Within DFT (PBE), TaMoN2 in P-3m1 (remark: without LO-TO splitting) is found to have a highest phonon wavenumber at q = 0 (without LO–TO splitting) of 566 cm^-1.
Within rSCAN, B2 RhAl in Pm-3m (at 6 GPa) (remark: without LO-TO splitting) is found to have a highest phonon wavenumber at q = 0 (without LO–TO splitting) of 295 cm^-1.
Hf4S7Se in P3m1, no. 156 was studied in SevenNet-l3i5+D3(BJ) (machine-learned potential) (remark: without LO-TO splitting), where its highest phonon wavenumber at q = 0 (without LO–TO splitting) equals 353 cm^-1.
When YF3 (Pnma) is measured, the highest zone-centre phonon is 514 cm⁻¹ (295 K, polarized Raman). yttrium fluoride in P-3m1, no. 164 was studied in DFT (PBEsol) (remark: without LO-TO splitting), where its highest phonon wavenumber at q = 0 (without LO–TO splitting) equals 424 cm^-1.
Within DFT (PBEsol), delta-titanium nitride (uniaxial strain ε = -3% along [001]) (remark: without LO-TO splitting) is found to have a highest phonon wavenumber at q = 0 (without LO–TO splitting) of 631 cm^-1.
In experiments on unstrained SiC (3C (zinc blende), F-43m), the highest zone-centre phonon is 797.5 cm⁻¹ (292 K, FTIR reflectance). 3C-silicon carbide (uniaxial strain ε = +1.2% along [001]) was studied in RPBE (remark: without LO-TO splitting), where its highest phonon wavenumber at q = 0 (without LO–TO splitting) equals 764 cm^-1.
Within GFN1-xTB (tight binding), Si3Ge2Sn in P3m1 (-0.5% biaxial strain in the (0001) plane) (remark: without LO-TO splitting) is found to have a highest phonon wavenumber at q = 0 (without LO–TO splitting) of 452 cm^-1.
When unstrained BaTiO3 (tetragonal perovskite, P4mm) is measured, the highest zone-centre phonon is 520 cm⁻¹ (powder, 300 K, Raman spectroscopy). Within DFT (PBE), tetragonal perovskite barium titanate (uniaxial strain ε = +1% along [001]) (remark: without LO-TO splitting) is found to have a highest phonon wavenumber at q = 0 (without LO–TO splitting) of 571 cm^-1.